| Formula | Space group | Method | Cell parameter a [angstrom] | b [angstrom] | Cell parameter along the c axis [angstrom] | Density [g/cm^3] | ⟨d$_{NN}$⟩ [angstrom] | Shortest bond length from O to its first coordination sphere [angstrom] | observed |
|---|---|---|---|---|---|---|---|---|---|
| orthorhombic Ge$_2$N$_2$O | Cmc2$_1$ | GGA-PBE | 9.462 | 5.852 | 5.194 | 4.372 | 1.817 | 1.794 | a = 9.312, b = 5.755, c = 5.105 Å (diffraction, on the paper's own axes) |